Computed values

[HSE06] Li3AgRe4O8F16 (Pmm2): computed electronic band gap Eg with SOC included = 2.00 eV
[G₀W₀@r2SCAN (with r2SCAN's spin-orbit coupling added)] ordered In0.25Ga0.75N (P6_3mc), gap: G0W0, wavelength: 589, thickness: 500: computed electronic band gap Eg with SOC included = 2.47 eV, computed direct–fundamental bandgap difference ΔEg with spin-orbit coupling (SOC) = 0.00 eV; vs experiment: In0.25Ga0.75N (alloy, P63mc): band gap 2.55 eV (film, 105 nm, 295 K, optical transmission)